Sr3Fe2O5Br2 (I4/mmm): theory against experiment

### Lattice constant c
| source | value | notes |
|---|---|---|
| PBE+D3(BJ) | 25.56 Å | calculated |
| DFT-PBEsol | 25.88 Å | calculated |
| lab | 25.425 Å | powder XRD |
| lab | 25.415 Å | diffraction |

### Volume
| source | value | notes |
|---|---|---|
| MACE-MPA-0 (machine-learned potential) | 17.62 Å³/atom | calculated |
| HSE06+D3 | 16.01 Å³/atom | calculated |
| r2SCAN+U | 17.1 Å³/atom | calculated |
| DFT-r2SCAN | 17.04 Å³/atom | calculated |
| DFT-PBEsol | 16.24 Å³/atom | calculated |
| PBE+D3(BJ) | 16.4 Å³/atom | calculated |
| r2SCAN+U+rVV10 | 16.53 Å³/atom | calculated |
| r2SCAN+rVV10 | 16.47 Å³/atom | calculated |
| DFT-PBE | 18.3 Å³/atom | calculated |
| DFT (LDA) | 15.3 Å³/atom | calculated |
| lab | 16.56 Å³/atom | diffraction |

### Lattice constant a
| source | value | notes |
|---|---|---|
| DFT-PBEsol | 3.881 Å | calculated |
| PBE+D3(BJ) | 3.925 Å | calculated |
| lab | 3.96 Å | powder XRD |
| lab | 3.955 Å | diffraction |

### Néel temperature
| source | value | notes |
|---|---|---|
| r2SCAN linear response, Monte Carlo | 540 K | calculated |
| DFT-r2SCAN | 541 K | calculated |
| lab | 540 K | roughly, from the magnetic susceptibility, on a polycrystal |